DFT results

Formula, Space group, Method, Remark, Wiedemann–Franz electronic thermal conductivity at 300 K [W/m·K], Pugh's ratio B/G, Longitudinal elastic wave velocity (vl) [km s⁻¹], Shear sound velocity [km s⁻¹], Average elastic wave velocity vm [km s⁻¹], θD [K], Minimum lattice thermal conductivity κ_min [W/m·K], measured
KCo2As2, I4/mmm, DFT (r2SCAN), "metallic, and in good metals electrons carry most of the heat", 32, 1.51, 4.35, 2.58, 2.86, 318, 0.74, "Debye temperature = 266 K (ThCr2Si2-type body-centred tetragonal, calorimetric, heat capacity)"